When FeYbO3 (Pnma) is measured, the saturation moment per atom is 0.009 μB (orthoferrite, in a saturating field, weak ferromagnetic moment of canted antiferromagnet). When orthoferrite FeYbO3 (Pnma) is calculated with r2SCAN+D4 (remark: in its own antiferromagnetic order), the net magnetization is 0.0 μB/atom.

When Ag3VO4 (C2/c) (on the r2SCAN structure) is calculated with PBEsol-1/2, the computed smallest direct band-gap energy E_g,dir is 2.34 eV.

We ran PBE+D3 on Re2C (P63/mmc) and found that its volume per atom is 11 Å^3/atom.

When In3Ru (P42/mnm) is calculated with r2SCAN+D4, the enthalpy of formation is -0.2 eV per atom.

Experiment gives ThOSe (P4/nmm) a volume of 19.10 Å³/atom (diffraction). We ran optB86b-vdW on ThOSe (P4/nmm) and found that its volume per atom is 19 Å^3/atom.

We ran vdW-DF2 on goslarite (ZnSO4·7H2O) and found that its a-axis length is 6.845 Å, its unit cell dimension b is 12.085 Å and its unit-cell edge length c is 12.265 Å.

Experimentally, Si3N4 (Fd-3m) has a longitudinal speed of sound of 12.55 km/s (cubic spinel (gamma), ceramic, Brillouin scattering) and a transverse speed of sound of 7.84 km/s (cubic spinel (gamma), ceramic, Brillouin scattering). Experimentally, Si3N4 (phase not stated) has a Debye temperature of 1150 K. When spinel Si3N4 is calculated with LAK, the longitudinal wave velocity v_l is 13.1 km s⁻¹, the transverse acoustic velocity is 8.31 km s⁻¹ and the Debye temperature θ_D is 1330 K.

When NiLaC2 (Amm2) is measured, a = 3.956, b = 4.563, c = 6.204 Å (on the paper's own axes). We ran rVV10 on NiLaC2 (Amm2) and found that its a-axis length is 4.026 Å, its unit cell dimension b is 4.586 Å and its unit-cell edge length c is 6.216 Å.

Experiment gives MgIn2S4 (Fd-3m) a volume of 21.80 Å³/atom (diffraction). When MgIn2S4 (Imma) is calculated with PBE+D3, the volume per atom is 22 Å^3/atom.

Experimentally, YB4 (P4/mbm) has a formation enthalpy of -261.7 kJ/mol (UB4 type, 298 K, reaction calorimetry with Pt). We ran RPBE on YB4 (P4/mbm) and found that its enthalpy of formation is -0.6 eV per atom.

In experiments on MnSi (P213), the formation enthalpy is -58.8 kJ/mol (298 K). We ran r2SCAN0 on B20 MnSi (P213) and found that its enthalpy of formation is 0.1 eV per atom.

When Pd (Fm-3m) is measured, the shear modulus is 48.3 GPa, the Young's modulus is 112 GPa (in tension), the Poisson's ratio is 0.39 (fcc, 298 K, annealed), the C11 is 234.1 GPa and the C12 is 176 GPa (cubic, single crystal). When fcc Pd is calculated with PBE, the shear modulus of a randomly oriented polycrystal is 41.7 GPa, the isotropic modulus of elasticity E is 116 GPa, the ν_iso is 0.386, the elastic stiffness coefficient c11 is 201 GPa, the elastic stiffness coefficient c12 is 153 GPa and the elastic stiffness coefficient c13 is 153 GPa.

Experiment gives RbI (Fm-3m) a zone-centre LO phonon of 103 cm⁻¹ (infrared reflectivity oscillator fit). When rocksalt RbI (Fm-3m) is calculated with HSE06, the highest Γ-point phonon frequency including LO-TO splitting is 97.0 cm⁻¹ and the LO(Γ) frequency is 97.0 cm⁻¹.

As measured, Zr2La2O7 (Fd-3m) has a bulk modulus of 168 GPa (powder, synchrotron XRD in a diamond anvil cell). We ran BLYP on Zr2La2O7 (Fd-3m) and found that its bulk modulus B_0 is 149 GPa.

Experimentally, Cu2O(SO4) (C2/m) has a = 9.355, b = 6.312, c = 7.628 Å (monoclinic dolerophanite, C2/m setting, x-ray diffraction, on the paper's own axes). When Cu2O(SO4) (C2/m) is calculated with B3LYP, the a-axis length is 9.520 Å, the unit cell dimension b is 6.436 Å, the unit-cell edge length c is 7.895 Å and the lattice parameter β is 123.84 °.

In the lab, In2BP3O12 (P63/m) shows a volume of 12.42 Å³/atom (293 K, diffraction). When In2BP3O12 (P63/m) is calculated with B3LYP, the volume per atom is 13 Å^3/atom.